Ga8Se7S [Cm] | PBE+D3(BJ) | formation energy -0.58 eV per atom
Ag3Ca [Pm-3m] | DFT (PBE) | formation energy -0.15 eV per atom
BaCa3Zr4O12 [P-42m] | DFT-LDA (remark: doubtful: it includes the strain energy of another functional's geometry) | formation energy -3.62 eV per atom
SbScSeTe2 [R3m] | PET-OMAD-S (machine-learned potential) (remark: doubtful: it includes the strain energy of another functional's geometry) | formation energy -0.76 eV per atom
Al4LaO12Y3 [Im-3m] | DFT-LDA (remark: doubtful: it includes the strain energy of another functional's geometry) | formation energy -3.69 eV per atom
CGe4Si3 [P3m1] | SevenNet-0 (machine-learned potential) (remark: doubtful: it relaxed to a cell whose proportions differ from the given one's by over 8%) | formation energy 0.28 eV per atom
orthorhombic GeNi [Pnma] | DFT (PBEsol) (remark: doubtful: it includes the strain energy of another functional's geometry) | formation energy -0.35 eV per atom
AlAsIn4P3Sb [Pm] | DFT-LDA | formation energy -0.18 eV per atom
GaLiS2 [I-42d] | MS2 (remark: doubtful: it includes the strain energy of another functional's geometry) | formation energy -1.12 eV per atom
C2GeSi2Sn [I-4m2] | DFT (PBE) | formation energy 0.47 eV per atom
PbZn3 [Pm-3m] | DFT (PBEsol) | formation energy 0.23 eV per atom
rhombohedral Sb2Se3 | r2SCAN+rVV10 (remark: doubtful: it includes the strain energy of another functional's geometry) | formation energy -0.27 eV per atom; vs experiment: Sb2Se3 (Pnma): formation enthalpy = -128 kJ/mol (at 298.15 K, by direct synthesis calorimetry)
Al3CuNiPt [R3m] | rSCAN (remark: doubtful: it includes the strain energy of another functional's geometry) | formation energy -0.35 eV per atom
NbWS4 [Cm], sheet, 1 layer | r2SCAN+D3(BJ) | formation energy -1.03 eV per atom
In2N3Y [Cmcm] | DFT (PBE) | formation energy -0.38 eV per atom
Li2SbNbO6 [R-3] | MACE-MPA-0 (machine-learned potential) | formation energy -2.22 eV per atom
wurtzite AlP [P63mc] | DFT-LDA (remark: doubtful: it includes the strain energy of another functional's geometry) | formation energy -0.61 eV per atom; vs experiment: AlP (F-43m): formation enthalpy = -166.5 kJ/mol (single crystal, 298 K)
Ga3O6Sc [R3] | DFT (PBEsol) | formation energy -2.33 eV per atom
CuO2Sn [P4mm], free-standing 2D crystal, 1L nanosheet | PBE+D3(BJ) | formation energy -0.74 eV per atom
MoO2 [Fd-3m] | r2SCAN+rVV10 (remark: doubtful: it includes the strain energy of another functional's geometry) | formation energy -1.73 eV per atom; vs experiment: MoO2 (monoclinic, P21/c): formation enthalpy = -589 kJ/mol
Mg4SSe3 [P-6m2] | r2SCAN meta-GGA | formation energy -1.47 eV per atom
PtPdGe2 [Pmn21] | PET-MAD-S 1.6 (machine-learned potential) | formation energy -0.46 eV per atom
Hf2S3Se, free-standing 2D crystal | vdW-DF-cx (remark: doubtful: it includes the strain energy of another functional's geometry) | formation energy -1.56 eV per atom
MoRu [P-6m2] | DFT (PBE) | formation energy 0.07 eV per atom